DFT results

Q: What does HSE give for AlGa2N3 in Cmc2_1, #36?
A: The computed bandgap energy is 4.06 eV.
When AlGa2N3 (alloy, P63mc) is measured, the band gap is 4.09 eV (film, photoluminescence peak).

Task: estimate the HSE result for Hf15PdO32 in P1, #1.
Answer: computed bandgap energy 3.27 eV

Q: What does r²SCAN give for Ta2KS4 in Pmmn, #59?
A: The computed bandgap energy is 0.00 eV.

Q: What does HSE give for Sn3Sr14As12 in R3, #146?
A: The computed bandgap energy is 1.48 eV.

Task: estimate the HSE result for Bi11Ni7CoZrEr10 in P1, #1 (remark: 4f levels left out).
Answer: computed bandgap energy 0.00 eV

Task: estimate the r2SCAN+rVV10 result for TiHfIn2Ag2S8 in P222_1, #17.
Answer: computed bandgap energy 0.83 eV

Task: estimate the HSE result for MgSrB2O5 in P2_1, #4.
Answer: computed bandgap energy 6.82 eV

Task: estimate the HSE result for MnGd16Si7O40 in P1, #1.
Answer: computed bandgap energy 2.90 eV

Q: What does HSE give for HfP2S7 in P6_222, #180?
A: The computed bandgap energy is 2.72 eV.

Q: What does GW (G₀W₀@r2SCAN) give for Hf2Sc6Mg3Te16 in P-3m1, #164 (start: r²SCAN)?
A: The computed bandgap energy is 1.54 eV.

Task: estimate the G0W0 with spin-orbit coupling result for Li4CaLaSbTe2Se in P3m1.
Answer: computed bandgap energy 1.46 eV

Task: estimate the HSE result for AlMgAgS3 in C222_1, #20.
Answer: computed bandgap energy 2.83 eV